Computed values

Ruddlesden–Popper Ba3Zr2O7, Cl_O (site 1 of 3), 1 in 14 by PBE => theoretical max. energy gap near EF 2.869 eV, theoretical energy of the lowest unoccupied state relative to the highest occupied state 0.000 eV
ilmenite-type LiNbO3 (space group R-3) by HSE06@PBE => theoretical Eg^dir 5.910 eV; vs measured: LiNbO3 (R3c): smallest direct gap = 3.9 eV (single crystal, 298 K, direct transition)
monoclinic Ge1 Mg1 O2 (space group P21/m) by SevenNet-l3i5 (machine-learned potential) (remark: doubtful: it relaxed to a cell whose proportions differ from the given one's by over 8%) => V/N 14.3 Å³/atom
vaesite (NiS2), V_Ni (q = 0), 24-atom cell by PBEsol => DOS within ~0.4 eV of EF 0.671 states/eV per atom
cubic Cs1 O3 Sb1 (space group Pm-3m) by PBEsol => V/N 14.2 Å³/atom
tetragonal Al3 Co1 (space group P4/mmm), Au_Co, 1 in 8 by r2SCAN+rVV10 => ΔE_sub 0.85 eV
tetragonal Si1 Te2 (110) surface (space group I-42d), 20.0 Å film by PET-MAD-S 1.6 (machine-learned potential) => E_surf 0.44 J/m2
trigonal Al2 As2 Ga1 P1 (11-20) surface (space group P3m1), 4.0 Å film by SCAN (remark: doubtful: it includes the strain energy of another functional's geometry) => E_surf 0.70 J/m2
monoclinic ordered W0.5Mo0.5GeSi (010) surface (space group Cm), 9.8 Å film by PBE => E_surf 2.24 J/m2
tetragonal Ba2 O6 Pb1 Sn1 (space group I4/m) by PBE (remark: doubtful: the cell and its end members may not have kept one structure) => ΔH_mix relative to BaPbO3 (I4/mcm) and BaSnO3 (I4/mcm) 5.069 meV per atom
orthorhombic N3 Nb1 Ti1 Zr1 (space group Imm2) by PBEsol => lattice parameter a 3.095 Å, lattice parameter b 4.387 Å, c-axis lattice parameter 9.331 Å, density 7.182 g cm⁻³, mean nearest-neighbour (NN) spacing 2.157 Å, minimum distance between any two atoms 2.112 Å
bcc Fe (space group Im-3m), (001) surface, 14.2 Å film by PBEsol => work function 3.99 eV; vs measured: work function = 4.68 eV (bcc, single crystal, (001) face)
2H-SiC (space group P63mc), (10-10) surface, 8.0 Å film, hydrogen-capped by rev-vdW-DF2 => electron affinity (EA) 2.05 eV
Zn2SSe (space group P3m1), (11-20) surface, 5.8 Å film by LDA => electron affinity (EA) 3.83 eV
pyrite-type RuS2 (space group Pa-3), (001) surface, 8.4 Å film by PBEsol => E_surf 1.41 J/m2
monoclinic As5 Ga6 P1 (010) surface (space group Cm), 12.1 Å film by HSE06@PBE => electron affinity (EA) 3.70 eV
tetragonal Al1 Ca1 La1 O4 (100) surface (space group I4mm), 3.7 Å film by PBEsol => theoretical Eg^dir 3.358 eV
GeSi3 (space group Imm2), (010) surface, 6.4 Å film, hydrogen-capped by PBEsol => E_surf with the bulk solid and H2 molecules as reference states 0.212 J/m2
Cd2 Cl6 Hg1, V_Cd (q = 0) in a sheet, 27-atom cell by PBEsol => net μ_spin per cell 2 μ_B, maximum local spin moment 0.148 μ_B
rhombohedral As2 Pb1 Si1 (space group R3m) by PBE+D3(BJ) => V/N 28.2 Å³/atom
orthorhombic Mg1 O6 Sn5 (space group Pmm2) by rVV10 => V/N 18.6 Å³/atom
hexagonal ZnSe (11-20) surface, 4.0 Å film by HSE06@PBE => ionization energy 6.71 eV; vs measured: ZnSe (F-43m): ionisation energy = 6.82 eV (vacuum-cleaved surface)
α-HgI2 (space group P42/nmc) by r2SCAN+D3(BJ) => conduction-band effective mass 0.21 m0; vs measured: HgI2 (phase not stated): electron mass = 0.39 m_e (along c, polaron mass, at 5 K or lower, cyclotron resonance)
monoclinic Cr3 S4 (001) surface (space group C2/m), 10.4 Å film by PBEsol (remark: not the ground state) => work function 5.03 eV
monoclinic F2 Fe2 O8 S1 Te1 (space group C2) by PBEsol (remark: not the ground state) => ΔHf -1.27 eV atom⁻¹
trigonal Mo1 S1 Se1 (space group P-3m1) by r2SCAN+D3(BJ) => theoretical max. energy gap near EF 0.657 eV, theoretical energy of the lowest unoccupied state relative to the highest occupied state 0.657 eV; vs measured: Mo1 S1 Se1 (P3m1): optical gap = 1.78 eV (film, 1 layer, 0 K, photoluminescence of the neutral exciton)
monoclinic Ir3 Ni3 Pd2 Si8 (space group Cm) by r2SCAN => ΔHf -0.60 eV atom⁻¹
gamma-InSe (space group R3m), Pb substituting for In (site 2 of 2), 1 in 14 by PBE+D3(BJ) (remark: doubtful) => net μ_spin per cell 0.479 μ_B, maximum local spin moment 0.068 μ_B
AgCuNiSn (space group F-43m) by LDA => DOS within ~0.2 eV of EF 0.420 states/eV per atom, average band velocity magnitude at EF 7.923 10⁵ m/s
rhombohedral Au2 In1 Sb2 Sn1 (space group R3m), Au_Sn (q = 0), 24-atom cell, from the pure elements by PBE => energy of formation 0.13 eV
monoclinic ordered PbGe0.5Si1.5N4 (space group Pm) by PET-OMat-S (machine-learned potential) => ΔHf -0.10 eV atom⁻¹
orthorhombic ordered InBr0.5I0.5 (010) surface (space group Amm2), 7.0 Å film by PBEsol => ionization energy 5.07 eV